DFT results

Compound, Symmetry, Theory, Result, lab value
orthorhombic Cs₂PdAuO₄, Amm2, DFT-r2SCAN, "hole effective mass along the a axis 0.54 m_0; mh* (∥ b) 13 m_0; c-axis hole mass mh,c 20 m_0", -
rhombohedral CaIrO₃ (calcium iridate), R-3c, DFT-r2SCAN, magnetic moment per atom 0.20 Bohr magnetons per atom, "CaIrO3 (Cmcm): saturation moment per atom = 0.008 μB (polycrystal, 5 K, SQUID magnetometry)"
monoclinic Sc₂AgAl₂, C2/m, DFT-r2SCAN, shortest Ag–Al distance 2.58 angstrom; shortest Sc–Al distance 2.89 angstrom, -
monoclinic Sr₆RhAu, C2/m, r2SCAN+rVV10, mean Sr Bader volume 36.8 Å^3; mean Rh Bader volume 63.0 Å^3; mean Au Bader volume 58.8 Å^3, -
rhombohedral Mn₃W(PO₄)₆, R3, r2SCAN+U, ΔE_hull 10 meV per atom; volumetric mass density 3.66 g/cm3, -
tetragonal Ti₇Bi, I4/mmm, DFT-r2SCAN, magnetic moment per atom 0.00 Bohr magnetons per atom, -
La2PdCuSi2, P-6m2, DFT-r2SCAN, Drude plasma energy ħΩ_p 3.01 eV; √⟨v_F²⟩ 4.97 ×10⁵ m/s; ρ·λ 28.2 ×10⁻¹⁶ Ω m²; minimum plasma frequency 0.73 eV; largest intraband plasma frequency 3.65 eV; resistivity–mean free path product along the best axis 19.3 ×10⁻¹⁶ Ω m², -
BaNi(SeO3)2, C2/c, r2SCAN+U, ratio of bulk modulus to shear modulus 2.03; longitudinal sound velocity 4.11 km/s; transverse wave speed cT 2.24 km/s; average elastic wave velocity vm 2.50 km/s; characteristic Debye temperature Θ 295 K; κ_min 0.75 W/(m·K), -